DFT results

IrRbTe<sub>2</sub> (R-3m, no. 166) by r2SCAN -> atomic volume 29.5 A^3/atom
FrGaS<sub>2</sub> (C2/c, no. 15) by r2SCAN -> atomic volume 32.5 A^3/atom
SnSi4C (Imm2) by PET-MAD-S 1.6 (machine-learned potential) -> atomic volume 18.4 A^3/atom
BaCa (P4/nmm) by PBEsol -> atomic volume 48.9 A^3/atom
SnHfTe2 (P4mm) by rev-vdW-DF2 -> atomic volume 27.4 A^3/atom
S<sub>2</sub>Zr (R-3m, no. 166) by rVV10 -> atomic volume 23.3 A^3/atom
As<sub>2</sub>Au<sub>5</sub>Sn (Immm, no. 71) by r2SCAN -> atomic volume 20.0 A^3/atom
GeSc<sub>5</sub>Te<sub>5</sub> (C2/m, no. 12) by PET-MAD-S 1.6 (machine-learned potential) -> atomic volume 26.8 A^3/atom
LuPo<sub>2</sub>Rb (R-3m, no. 166) by LC-ωPBE -> atomic volume 38.1 A^3/atom
BiO<sub>5</sub>RbSr<sub>2</sub> (Immm, no. 71) by HSE06 -> atomic volume 17.1 A^3/atom
B<sub>4</sub>Ta<sub>3</sub> (Immm, no. 71) by PBEsol -> atomic volume 10.2 A^3/atom; vs experimental value: volume = 10.30 Å³/atom (diffraction)
Sc6HfTi3N8 (Cm) by HSE06 -> atomic volume 12.0 A^3/atom
Ba<sub>2</sub>IrO<sub>4</sub> (I4/mmm, no. 139) by r2SCAN -> atomic volume 15.3 A^3/atom
ordered Ta<sub>0.25</sub>Nb<sub>0.75</sub>Mo (P2/m, no. 10) by HSE06 -> atomic volume 16.5 A^3/atom
AgBr<sub>5</sub>ClKRe (P1, no. 1) by r2SCAN -> atomic volume 32.3 A^3/atom
FeNi<sub>5</sub>Pd<sub>2</sub> (C2/m, no. 12) by SevenNet-0 (machine-learned potential) -> atomic volume 12.4 A^3/atom